Calculated properties

A (001) slab of SnLa2O (film thickness ~9 Å, plane indexed on the ordered lattice, Y replacing the outermost La atoms) was studied in DFT-PBEsol, where its calculated band gap equals 0.00 eV.
Within r2SCAN+D3(BJ)-ATM, the (100) surface of Cd4HgTe5 [I-4m2] (4.6 Å film) is found to have a calculated band gap of 1.90 eV. As measured, bulk Cd4HgTe5 (alloy, F-43m) has a band gap of 1.05 eV (300 K, optical transmission).
Within PBE0-1/3, HfTeHI [R3m] is found to have a calculated band gap of 3.08 eV.
A (0001) slab of Fe2Ru2V3 (roughly 12 angstroms thick, using the ordered phase's crystallographic axes) was studied in GAM (remark: doubtful), where its calculated band gap equals 0.00 eV.
Within hybrid DFT (HSE06), the (100) SnZn2Au8 surface [No. 12] (21.2 Å thick film) is found to have a calculated band gap of 0.00 eV.
CdLi2GeSe3Te [No. 8] was studied in hybrid DFT (HSE06), where its calculated band gap equals 2.00 eV.
A (110) slab of ZnRh (thickness ~10 Å, Ni replacing the outermost Rh atoms) was studied in hybrid DFT (HSE06), where its calculated band gap equals 0.00 eV.
The (010) surface of SrLaAuSTe2 [Cmcm] (7.2 Å film) was studied in HISS+SOC, where its calculated band gap equals 1.74 eV.
Within hybrid DFT (HSE06), GeSi2 [No. 141] is found to have a calculated band gap of 1.03 eV.
Within hybrid DFT (HSE06), Y3Ca3AsP2S3 [No. 8] is found to have a calculated band gap of 1.16 eV.
Within HSEsol, the (010) Au2Rb2SeTe surface [No. 38] (14.0 Å thick film) (remark: doubtful: the cells may differ in a second way, such as a distortion that only some of them made, so their differences needn't come from the stated change) is found to have a calculated band gap of 2.50 eV.
Within hybrid DFT (HSE06), the (100) GaNi2Pt surface [No. 119] (3.7 Å thick film) is found to have a calculated band gap of 0.00 eV.
the (10-11) Sn4Cu2Pd surface [No. 166] (7.3 Å thick film) was studied in DFT-PBEsol, where its calculated band gap equals 0.00 eV.
Li3Lu3SeS5 [Cm] was studied in r2SCAN+rVV10, where its calculated band gap equals 2.22 eV.
InAgSeTe [No. 9] was studied in DFT-PBEsol, where its calculated band gap equals 0.00 eV.
Within HISS+SOC, the (010) surface of CdZn2STe2 [Imm2] (12.8 Å film) is found to have a calculated band gap of 2.09 eV.
Within hybrid DFT (HSE06), the (0001) surface of In2Se [P63/mmc] (22.5 Å film) is found to have a calculated band gap of 0.00 eV.
Within hybrid DFT (HSE06), the (010) MnAg3F7 surface [No. 8] (10.6 Å thick film) is found to have a calculated band gap of 2.30 eV.
Ge2Sn2Se3Te [No. 38] was studied in rVV10, where its calculated band gap equals 0.38 eV.
Within DFT (LDA), IrCs2OCl5 [No. 63] is found to have a calculated band gap of 0.71 eV.
the (11-20) Cd2RaP2 surface [No. 164] (11.0 Å thick film) was studied in N12-SX, where its calculated band gap equals 1.19 eV.
the (111) Rh3Pu surface [No. 221] (11.4 Å thick film) was studied in HISS, where its calculated band gap equals 0.00 eV. In the lab, bulk Rh3Pu (AuCu3 type, Pm-3m) shows a band gap of 0 eV (metallic, no gap).
the (110) Ag4Sc surface [No. 87] (13.8 Å thick film) was studied in HSE03, where its calculated band gap equals 0.00 eV.
The (0001) surface of Ag8Cu [R-3] (6.9 Å film) was studied in hybrid DFT (HSE06), where its calculated band gap equals 0.00 eV.
Within hybrid DFT (HSE06), the (110) AlNiLaMg surface [No. 36] (7.9 Å thick film) is found to have a calculated band gap of 0.00 eV.
The (001) surface of Na4UO5 [I4/m] (9.2 Å film) was studied in hybrid DFT (HSE06), where its calculated band gap equals 3.88 eV.
FeTiP [No. 189] was studied in DFT (r2SCAN), where its calculated band gap equals 0.00 eV.
the (110) Hf3Co2Si4 surface [No. 12] (14.2 Å thick film) was studied in hybrid DFT (HSE06), where its calculated band gap equals 0.00 eV.
Mg5SrP4 [No. 164] was studied in hybrid DFT (HSE06), where its calculated band gap equals 1.89 eV.
the (100) Ag5Pt6 surface [No. 12] (14.7 Å thick film) was studied in r2SCAN+SOC, where its calculated band gap equals 0.00 eV.
Within HSE03, Al2Pd4Mg3 [No. 164] is found to have a calculated band gap of 0.00 eV.
CrLaS3 [No. 62] was studied in AM05, where its calculated band gap equals 0.00 eV.